## BaO3Zn2 [Cmc21]
DFT-HSE06 results
calculated E_gap: 3.54 eV

## cubic barium tin oxide [Pm-3m]
DD-RSH-CAM with spin-orbit coupling results
calculated E_gap: 3.80 eV
lab value: band gap = 2.99 eV (cubic perovskite, single crystal, 300 K, optical absorption)

## YTOS [I4/mmm]
DFT-HSE06 results
calculated E_gap: 1.97 eV
lab value: band gap = 1.9 eV (Ruddlesden-Popper type layered perovskite, tetragonal, powder, UV-vis diffuse reflectance spectroscopy)

## Hf3O12Sr4Ti [Im-3m]
DFT-HSE06 results
calculated E_gap: 4.51 eV

## As16S17 [P2]
DFT-HSE06 results
calculated E_gap: 2.31 eV

## Ge2Te3 [P-1]
DD-r2SCANH with spin-orbit coupling results
calculated E_gap: 1.39 eV

## O4Pd3Sr [Pm-3n]
DFT-HSE06 results
calculated E_gap: 0.31 eV
lab value: band gap = 0.22 eV (cubic NaPt3O4-type, ceramic, transport measurements)

## B144Mg15N16Pb [R3m]
DFT-r2SCAN results
calculated E_gap: 1.60 eV